* SnMgO2 (P4mm): PBE+D3(BJ) (remark: doubtful) lattice parameter c 4.580 Å
* Ga2IrMn (P4/mmm), +0.5% uniaxial strain along [100]: PBEsol lattice parameter c 6.457 Å, mass per unit volume 11.98 g/cm^3, mean nearest-neighbour distance 2.595 Å, shortest Ir nearest-neighbour distance 2.607 Å, first-shell Ir bond distance (max.) 3.228 Å, average lateral strain -0.164 %
* ordered In0.8Al0.2As (I-4m2), -1.6% uniaxial strain along [100]: PBEsol lattice parameter c 30.22 Å, mass per unit volume 5.323 g/cm^3, mean nearest-neighbour distance 2.578 Å, shortest As nearest-neighbour distance 2.482 Å, first-shell As bond distance (max.) 2.631 Å, average lateral strain 0.453 %
* bct Sn (I4/mmm), -3.6% uniaxial strain along [100]: r2SCAN lattice parameter c 3.449 Å, mass per unit volume 7.337 g/cm^3, mean nearest-neighbour distance 3.283 Å, shortest Sn nearest-neighbour distance 3.283 Å, first-shell Sn bond distance (max.) 3.449 Å, average lateral strain 1.439 % [measured: unstrained Sn (A5, I41/amd): density = 7.3 g/cm³ (298 K); unstrained Sn (I4/mmm): a = 3.182, c = 5.831 Å (diffraction)]
* MgZn2O3 (I-4m2), +1% biaxial strain in the (100) plane: PBEsol lattice parameter c 13.66 Å, mass per unit volume 4.693 g/cm^3, mean nearest-neighbour distance 1.978 Å, shortest Zn nearest-neighbour distance 1.982 Å, first-shell Zn bond distance (max.) 1.988 Å, lattice strain Δd/d0 of the (100) planes -0.901 %
* Y4Pd4AlBi (P4/m), +1.5% uniaxial strain along [100]: PBE lattice parameter c 3.857 Å, mass per unit volume 7.506 g/cm^3, mean nearest-neighbour distance 2.853 Å, shortest Y nearest-neighbour distance 2.865 Å, first-shell Y bond distance (max.) 3.471 Å, average lateral strain -0.535 %
* Ti4LaCa2NaO12 (P-42m), +1.6% biaxial strain in the (100) plane: PBE lattice parameter c 7.975 Å, mass per unit volume 4.380 g/cm^3, mean nearest-neighbour distance 2.079 Å, shortest La nearest-neighbour distance 2.498 Å, first-shell La bond distance (max.) 2.764 Å, lattice strain Δd/d0 of the (100) planes -1.157 %
* ordered In0.5Al0.5P0.5Sb0.5 (P-4m2), -3% uniaxial strain along [100]: PBEsol lattice parameter c 12.20 Å, mass per unit volume 4.583 g/cm^3, mean nearest-neighbour distance 2.526 Å, shortest Al nearest-neighbour distance 2.428 Å, first-shell Al bond distance (max.) 2.631 Å, average lateral strain 0.878 %